Computed values

With GLLB-SC, we obtain for a two-dimensional (2D) nanosheet of gallium selenide (GaSe) (+1% uniaxial strain along a shortest lattice vector) (remark: doubtful) a hole mass (harmonic mean over directions) of 2.689 m_e. Calculations on GaAl2N3 (gallium aluminum nitride) (P3m1) (+0.5% biaxial strain in the (0001) plane) with HSE06@PBE yield a calculated band gap of 4.05 eV. In experiments on GaAl2N3 (alloy, P63mc), the band gap is 4.87 eV (film, optical transmittance and reflectance). Calculations on CsTlBr3 (Fm-3m) (on the lattice of CsTlCl3) with DFT-LDA yield a mean distance to the nearest neighbour of 2.926 Å and a mean distance from the Br site to its 2 nearest neighbours of 2.703 Å. With rev-vdW-DF2, we obtain for IrNi3Si8 (iridium nickel silicide) (R-3m) (+2.4% biaxial strain in the (0001) plane, other dimensions held) a density of states within about 0.4 eV of the Fermi level of 0.290 states/eV per atom.